Computed values

- Tl2Pb5F12 (I4/mmm): DD-r²SCANH with spin-orbit coupling computed band gap 4.62 eV
- disilver tungstate (Cc): r2SCAN density 8.06 g/cm³, cohesive energy 4.95 eV/atom; vs experiment: Ag2WO4 (high-temperature, Pnn2): density 7.88 g/cm³
- scandium sesquiselenide (C2/m): HSE06+D3 computed least direct gap 2.06 eV, density 4.78 g/cm³, energy above competing phases -105 meV/atom; vs experiment: Sc2Se3 (Fddd): band gap 2.13 eV; Sc2Se3 (Sc2S3 type, orthorhombic, Fddd): density 4.55 g/cm³ (298 K)
- Bi4SnTe4 (P-3m1): optB86b-vdW volume 34.2 Å³/atom
- ScTi2O3 (P-62m): r²SCAN+rVV10 volume 10.7 Å³/atom
- ThPtPo (P4/nmm): r2SCAN density 12.47 g/cm³, energy above competing phases 56 meV/atom, cohesive energy 5.74 eV/atom, states at Fermi level 0.30 per eV per atom
- BaUO2Br5F (P1): HSE06 computed band gap 2.93 eV
- Sc2SbO2 (I4/mmm): r²SCAN+rVV10 volume 16.4 Å³/atom
- KC4N3 (P-1): r²SCAN, of the electrons alone, at long wavelengths refractive index 1.523, birefringence 0.237
- PaON (P4/nmm): r²SCAN+rVV10 density 11.04 g/cm³, cohesive energy 7.91 eV/atom
- BaBe2P2 (I4/mmm): r²SCAN+rVV10 density 4.03 g/cm³, cohesive energy 4.30 eV/atom
- LaIBr2 (P21/m): r²SCAN+rVV10 static dielectric constant 9.6
- BaPt2Zn3In6 (P6/mmm): r2SCAN formation energy -0.53 eV/atom
- AgNb2Se4 (P3m1): r²SCAN+D4 volume 21.5 Å³/atom
- ZnAu2SiSe4 (I-4): r²SCAN+rVV10, averaged at 300 K mean hole mass 0.67 mₑ
- Na4IrGe (I422): r2SCAN phonon-limited resistivity at 300 K 7.6 μΩ cm
- La2PI2 (P-3m1): r²SCAN+rVV10 formation energy -1.83 eV/atom
- Ba2Zn3Se (R-3m): PBE volume 31.7 Å³/atom
- tin(II) oxide (Pca21): optB86b-vdW volume 19.2 Å³/atom; vs experiment: SnO (P4/nmm): volume 17.48 Å³/atom (diffraction)
- hafnium carbodiimide (Pbcn): HSE06 computed least direct gap 3.86 eV, computed band gap with spin-orbit coupling 3.86 eV
- KNbTe2 (P63/mmc), carriers: electrons: a model fitted to full electron-phonon transport (PBEsol, on bands fitted to HSE06's, with spin-orbit coupling) best power factor with electrons, as a mean over directions, by a model fitted to full matrix elements 37 μW/(cm K²)
- Ca2Pd4P3 (I-4m2): r2SCAN computed band gap 0.00 eV
- Ba2MgBr6 (P-62m): r²SCAN+rVV10 volume 29.4 Å³/atom
- ordered CsSn0.5Ge0.5Br3 (P21/m), compare: mixture: RPBE band gap in RPBE 3.51 eV; vs experiment: CsSn0.5Ge0.5Br3 (alloy, Pm-3m): band gap 1.9 eV (diffuse reflectance)
- LaAl (Cmcm): isotropic Eliashberg theory in PBEsol superconducting temperature by isotropic Eliashberg theory 0.0 K
- SrTiSiO5 (C2/c): GW (G₀W₀@r²SCAN) computed band gap 5.20 eV
- strontium zincate (Cmcm): r²SCAN with independent particles and HSE06's gap, where absorption reaches 1 per μm (remark: by direct transitions alone, 1.13 eV above the indirect gap) photon energy at which absorption reaches 1 per μm 3.79 eV
- CsBrF (P4/mmm): r2SCAN computed band gap 2.66 eV
- Cu2CdSiSe4 (I-4): r2SCAN density 5.38 g/cm³, energy above competing phases 17 meV/atom, cohesive energy 3.41 eV/atom
- TlSn2Sb (P4/mmm): r²SCAN+rVV10 net magnetic moment 0.00 μB/atom
- La2Rh2In (P4/mbm): PBEsol, quasi-harmonic to first order mean linear thermal expansion from 300 to 1000 K by PBEsol 15.4 10⁻⁶/K, mean linear thermal expansion at 300 K by PBEsol 15.1 10⁻⁶/K, mean Grüneisen parameter at 300 K by PBEsol 2.22, thermal pressure coefficient at 300 K by PBEsol 4.08 MPa/K
- β-dimagnesium silicide: r²SCAN+rVV10 static dielectric constant 19.5; vs experiment: static permittivity 18.8